DFT results

Crystal & Symmetry & Case & Functional & Result & experiment \\
\hline
PdBaP & P6_3/mmc & - & r2SCAN meta-GGA & C44 29.66 GPa; Poisson's ratio (Voigt–Reuss–Hill average) 0.319; polycrystalline longitudinal sound velocity 4.256 km/s; polycrystalline shear wave velocity 2.195 km/s; Debye temperature from elastic wave velocities 252.3 K & - \\
pyrite-type GeN2 & - & under 20 GPa pressure & HSE06 hybrid DFT & calculated band-gap energy 4.59 eV & - \\
BeMgCsCl5 & P1 & - & DFT-LDA & calculated lowest direct bandgap 4.913 eV & - \\
GeSe2 (germanium diselenide) & I-42d & - & r2SCAN meta-GGA & V/N 28.2 Å3/atom & - \\
ZnGeAs2 (zinc germanium arsenide) & C2 & - & PET-MAD-S 1.6 (machine-learned potential) & V/N 22.6 Å3/atom & ZnGeAs2 (I-42d): volume = 22.40 Å³/atom (diffraction) \\
Ta5W & Cmmm & - & HSE06 hybrid DFT & average DOS within approximately ±0.4 eV of the Fermi level 0.862 states/eV per atom & - \\
OsRb2O2F4 & C2/m & - & DFT-LDA & E_form -2.41 eV atom⁻¹ & - \\
Mo4ZnGeC2 & P-6m2 & - & HSE06 hybrid DFT & average DOS within approximately ±0.2 eV of the Fermi level 0.375 states/eV per atom & - \\
chalcopyrite BeGeAs2 & - & - & PBEsol+D3(BJ) & calculated band-gap energy 0.47 eV & - \\
In3NPSb & P3m1 & - & PET-MAD-S 1.6 (machine-learned potential) & C44 21.95 GPa; Poisson's ratio (Voigt–Reuss–Hill average) 0.342; polycrystalline longitudinal sound velocity 4.023 km/s; polycrystalline shear wave velocity 1.973 km/s; Debye temperature from elastic wave velocities 226.7 K & - \\
ordered Cd0.2Hg0.4Zn0.4Te & Imm2 & - & PET-OMAD-S (machine-learned potential) & G_Hill 15.63 GPa; VRH-averaged elastic modulus E 41.86 GPa; Poisson's ratio (Voigt–Reuss–Hill average) 0.339; polycrystalline longitudinal sound velocity 3.096 km/s; polycrystalline shear wave velocity 1.528 km/s; Debye temperature from elastic wave velocities 161.2 K & - \\
ordered InP0.6Sb0.4 & I-4m2 & - & PET-OMAD-S (machine-learned potential) & C44 30.24 GPa; Poisson's ratio (Voigt–Reuss–Hill average) 0.315; empirical Vickers hardness estimate 3.427 GPa; polycrystalline longitudinal sound velocity 4.000 km/s; polycrystalline shear wave velocity 2.079 km/s; Debye temperature from elastic wave velocities 226.0 K & - \\